Calculated properties

In3Ga4P7 [R3m], neutral P-on-Ga antisite (site 1 of 4), 42-atom cell, from the pure elements by LDA (remark: doubtful: it includes the strain energy of another functional's geometry) → formation energy 2.50 eV
LiMnPO5 [P-1], Ge substituting for P, 1 in 4 by optPBE-vdW (remark: doubtful) → computed widest gap near the Fermi level 0.794 eV
trigonal Co2Pt3Ni(0001) surface [P-3m1], 6.4 Å thick film by PBEsol → magnetic moment 0.96 μB per atom
orthorhombic PtAuAg2 [Pmm2] by vdW-DF-cx → computed band gap 0.00 eV
Ga3AlN2As2 [Pm], neutral As-on-N antisite (next to 1 Al and 3 Ga), 32-atom cell by r²SCAN → density of states within about 0.4 eV of the Fermi level 0.075 states/eV per atom
TiNi4 [I4/m], (110) surface, 15.9 Å film by MACE-MPA-0 (machine-learned potential) → surface energy 2.41 J/m²
Sc8BiSbTe6 [Immm] by SevenNet-l3i5 (machine-learned potential) → bulk modulus 64 GPa
rhombohedral TbC3O6H3 [R3m] by HSE12s → largest spin moment on one atom 5.960 μB; vs observed: ordered moment = 8.86 μB (for Tb, 1.5 K, neutron powder diffraction in a 3 T field)
Ba2Ca7Se3Te6 [Cm] by HSE06 → computed band gap 2.32 eV
tetragonal FeCo3Al2 [P4/mmm], Ni substitutional on Co (Ni_Co) (8-fold site), 1 of 12 replaced by PBEsol+DMFT → largest lasting moment of a d shell in the paramagnet 2.518 μB, largest instantaneous moment of a d shell 2.744 μB
orthorhombic Ti2NbAl9 [Immm] by r²SCAN → lattice constant a 3.821 Å, lattice constant b 8.587 Å, lattice constant c 11.47 Å
tetragonal Y8Ge5Sn [I-4], Al substitutional on Ge (Al_Ge) (site 1 of 2), 20% Al doping by PBEsol → density of states within about 0.4 eV of the Fermi level 0.572 states/eV per atom
monoclinic Rb3K3Cd6As4P2 [C2/m] by PBEsol → energy of mixing from RbKCd2P2 and RbKCd2As2 in the P-3m1 structure 0.798 meV/atom
trigonal PbVAsO6 [P312], neutral O-site vacancy (v_O), cell size N_atoms = 27 by r2SCANh → computed gap between filled and empty levels 1.376 eV, net spin moment of the cell 2 μB, largest spin moment on one atom 0.978 μB
trigonal HfTaN2(10-10) surface [P-3m1], 10.3 Å thick film by HSE12s (remark: doubtful: it includes the strain energy of another functional's geometry) → surface energy -0.13 J/m²
tetragonal Cs2PdCuCl6 [I4/mmm], neutral Cl-site vacancy (V_Cl) (next to 1 Cu and 1 Pd), 30-atom simulation cell, with respect to the elemental phases by r2SCAN+SOC (remark: doubtful: it includes the strain energy of another functional's geometry) → formation energy 1.47 eV
orthorhombic Ti3CrN4 [Pmmm] by OFR2 → density of states within about 0.4 eV of the Fermi level 0.441 states/eV per atom, spin polarisation near the Fermi level 4.66 %, largest spin moment on one atom 2.267 μB
monoclinic Mg3ZnO4 [C2/c], Li substitutional on Mg (Li_Mg) (site 2 of 2), 1 of 12 replaced by r²SCAN (remark: doubtful: the moment doesn't fit the electron count, so bands are partly filled on this k-mesh) → net spin moment of the cell 0.819 μB, largest spin moment on one atom 0.149 μB
orthorhombic CuMoO4(100) surface [Cmcm], 8.4 Å thick film by PBEsol → work function 6.06 eV
monoclinic Ti3Nb2C4(001) surface [C2/m], 19.6 Å thick film by r²SCAN → mean distance to the nearest neighbour 2.101 Å, distance between the film's outermost nuclei 18.11 Å, shortest distance between two atoms 2.033 Å
M-GdNbO4, Re substitutional on Nb (Re_Nb), 25% Re doping by r²SCAN → net spin moment of the cell 30 μB, largest spin moment on one atom 6.763 μB
monoclinic Sr4Cu2Al3(010) surface [C2/m], 8.0 Å thick film by r²SCAN → work function 2.46 eV
Zr5MnSb2 [I4/mcm], (101) surface, 12.2 Å film by LDA → density of states within about 0.2 eV of the Fermi level 1.085 states/eV per atom, spin polarisation near the Fermi level 5.79 %, largest spin moment on one atom 1.120 μB
tetragonal TiPt2Al [P4/mmm], neutral Al-site vacancy (V_Al), cell size N_atoms = 32 by r²SCAN → mean outward shift of the defect site's first shell of neighbours -0.025 Å, largest shift of a host atom 0.118 Å